Calculated properties

When NiInSn (I4/mmm) is calculated with DFT-HSE06, the single-crystal elastic constant C33 is 209.7 GPa, the single-crystal elastic constant C44 is 42.18 GPa, the VRH Poisson's ratio is 0.282, the longitudinal sound velocity vl (polycrystalline) is 4.242 km/s, the transverse wave speed cT in a polycrystalline solid is 2.338 km/s and the Debye temperature from elastic constants is 289.4 K.

When monoclinic Y₃Sc₂AlN₆ (C2/m, no. 12) is calculated with DFT-PBEsol, the Voigt–Reuss–Hill shear modulus is 124.6 GPa, the Hill-averaged Young's modulus is 305.5 GPa, the VRH Poisson's ratio is 0.226, the longitudinal sound velocity vl (polycrystalline) is 8.206 km/s and the transverse wave speed cT in a polycrystalline solid is 4.885 km/s.

We ran DFT (LDA) on monoclinic scandium(III) selenide (C2/m, no. 12) (remark: doubtful: the gap is so narrow that the bands may be inverted) and found that its electron effective mass m* is 0.32 m0.

We ran DFT-PBEsol on orthorhombic magnesium selenate (Pmn2₁, no. 31) and found that its V/N is 11.8 Å^3/atom.

When rhombohedral Sn₃CSi (R3m, no. 160) is calculated with DFT (LDA), the V/N is 22.1 Å^3/atom.

When monoclinic MgCd₃Te₄ (C2/m, no. 12) is calculated with PET-OMat-S (machine-learned potential) (remark: doubtful: the cells may differ in a second way, such as a distortion that only some of them made, so their differences needn't come from the stated change), the min. optical phonon freq. at Γ (imag. as negative) is 21.46 cm⁻¹.

When hexagonal Zn₂SSe (P6₃mc, no. 186) is calculated with DFT (LDA), the calculated minimum direct band gap is 1.247 eV.

When orthorhombic SnSiO₄ (Pnc2, no. 30) is calculated with SevenNet-0+D3(BJ) (machine-learned potential), the V/N is 10.3 Å^3/atom.

When beta′-MoO3 (P21/c) (+1% biaxial strain in the (001) plane) is calculated with DFT-HSE06, the calculated minimum direct band gap is 2.365 eV. In experiments on MoO3 (orthorhombic alpha-MoO3, Pnma), the smallest direct gap is 3.2 eV (nanostructure, diffuse reflectance spectroscopy).

When monoclinic Cu₂AgZn (Pm, no. 6) is calculated with DFT-HSE06, the formation energy per atom is -0.01 eV/atom.

When rhombohedral TiNb₂TaC₃ (R3m, no. 160) is calculated with optB86b-vdW, the electronic DOS in a window of about ±0.2 eV centered on the Fermi energy is 0.518 states/eV per atom.

We ran DFT-PBEsol on tetragonal SrMnGe (P4/nmm, no. 129) ([001] axis strained by +2%, remaining dimensions unchanged) (remark: without LO-TO splitting) and found that its highest-frequency Γ mode without LO–TO splitting is 279 cm⁻¹.

We ran HISS on BaSrLaNbO6 (Cm) and found that its calculated energy gap is 5.56 eV.

When hexagonal boron trichloride (P6₃/m, no. 176) is calculated with PBEsol+D3, the min. optical phonon freq. at Γ (imag. as negative) is 48.97 cm⁻¹.

We ran DFT-PBEsol on Ca2ThTe2S2 (Cmmm) (remark: doubtful) and found that its static dielectric constant κ is 16.7.

When HfTi3N4 (Pm-3m) is calculated with DFT-HSE06 (remark: doubtful: it includes the strain energy of another functional's geometry), the formation energy per atom is -1.78 eV/atom.